Computed values

We ran r2SCAN+D3(BJ) on BeBrCl (Ima2) and found that its density ρ is 2.841 g cm⁻³, its average nearest-neighbour interatomic distance is 2.080 angstrom, its lattice parameter a is 5.358 angstrom, its lattice parameter b is 5.409 angstrom, its unit cell dimension c is 10.03 angstrom and its mean separation ⟨d⟩ between chlorine and its 2 closest neighbors is 2.025 angstrom.
When BaPd2PAs (#99) is calculated with SCAN (remark: doubtful), the average DOS within approximately ±0.4 eV of the Fermi level is 0.352 states/eV per atom.
We ran GGA-PBEsol on the In4GaPAs4 (010) surface (#44) (6.3 Å thick) and found that its average nearest-neighbour interatomic distance is 2.563 angstrom, its slab thickness between the outermost nuclei is 4.826 angstrom and its smallest interatomic separation is 2.426 angstrom.
When a neutral vacancy on the cadmium sublattice (site 2 of 2) in ordered Cd0.75Zn0.25S (#111) (32-atom supercell at -0.5% equibiaxial strain parallel to (001), pure elements as reservoirs) is calculated with GGA-PBE (remark: doubtful: it includes the strain energy of another functional's geometry), the formation energy E_f is 3.41 eV.
In the lab, unstrained BaSnO3 (cubic perovskite, Pm-3m) shows a band gap of 2.99 eV (single crystal, 297 K, indirect, optical transmission). When BaSnO3 (Cmmm) (under -1.2% of biaxial strain in the (110) plane) is calculated with PBE0@PBE, the theoretical maximum gap around the Fermi energy is 2.991 eV and the theoretical HOMO-LUMO gap is 2.991 eV.
Measurements on bulk BeTe (zincblende, F-43m) find a band gap of 2.7 eV. We ran HSE on the wurtzite beryllium telluride (11-20) surface (#186) (8.0 Å thick) and found that its theoretical energy band gap is 3.22 eV.
We ran LAK on La2Y3LuO9 (#8) and found that its theoretical maximum gap around the Fermi energy is 4.234 eV and its theoretical HOMO-LUMO gap is 4.234 eV.
When a thin film exposing the (001) face of caesium iodide (roughly 8 Å in thickness, outermost Cs sites occupied by K) is calculated with r²SCAN, the E_vac − E_VBM is 5.93 eV.
When Te substituting for S (site 3 of 3) in Ga8Se5S3 (P3m1) (1 in 9) is calculated with r2SCAN+D3(BJ), the theoretical maximum gap around the Fermi energy is 1.430 eV and the theoretical HOMO-LUMO gap is 1.430 eV.
We ran PET-OMat-S (machine-learned potential) on the Ru2Rh (001) surface (#63) (6.4 Å thick) and found that its surface energy σ is 2.50 J m-2.
When Ag (Fm-3m) is measured, the mean surface energy is 1.14 J/m² (crystal-vapor). When the 2H-metallic silver (0001) surface (11.8 Å thick) is calculated with PET-OMAD-S (machine-learned potential), the surface energy σ is 0.97 J m-2.
When TiNiAl4 (#38) is calculated with GGA-PBE, the average DOS within approximately ±0.2 eV of the Fermi level is 0.539 states/eV per atom.
When the ordered Hf0.5Ti0.5O2 (010) surface (#7) (5.3 Å thick) is calculated with GGA-PBEsol, the E_vac − E_VBM is 8.02 eV.
When ordered Ga0.5Al0.5N (#31) is calculated with r²SCAN, the theoretical energy band gap is 3.59 eV.
When LiCu3 (#139) is calculated with PBEsol+D3(BJ), the average DOS within approximately ±0.2 eV of the Fermi level is 0.309 states/eV per atom and the avg. Fermi velocity vF is 8.835 10⁵ m/s.
We ran GGA-PBE on a thin film exposing the (110) face of MgTiAgTl (roughly 10 Å in thickness, outermost Tl sites occupied by Ga) and found that its magnetic moment per atom is 0.06 μB/atom.
We ran GGA-PBEsol on PtNiGe2 (#26) and found that its cell volume per atom is 14.6 Å3/atom.
We ran HSE06@PBE on the monoclinic GaAlO3 (110) surface (5.8 Å thick) and found that its E_vac − E_VBM is 8.41 eV.
We ran GGA-PBEsol on the ordered Hf0.5Zr0.5O2 (010) surface (#11) (7.1 Å thick) and found that its E_vac − E_VBM is 5.85 eV.
We ran SevenNet-l3i5 (machine-learned potential) on InAlO3 (#8) and found that its θD from elastic constants is 455.3 K.
When Pd substituting for Zn in Li2CdZnP2 (R3m) (under +2% of biaxial strain in the (0001) plane ({111} on the underlying cubic axes), 1 in 4) is calculated with LDA, the theoretical maximum gap around the Fermi energy is 0.381 eV and the theoretical HOMO-LUMO gap is 0.000 eV.
When an antimony-for-tin substitution in copper zinc tin sulphide (#82) (1 out of 4) is calculated with GGA-PBEsol (remark: doubtful: it includes the strain energy of another functional's geometry), the ΔE_sub is 1.13 eV.
We ran GGA-PBE on ordered InP0.5As0.5 (#31) and found that its heat of formation is -0.25 eV per atom.
When a neutral vacancy on the molybdenum sublattice (site 3 of 5) in TaWMo5P7 (#156) (42-atom host supercell, chemical potentials taken from the elemental phases) is calculated with r²SCAN (remark: doubtful: it includes the strain energy of another functional's geometry), the formation energy E_f is 2.48 eV.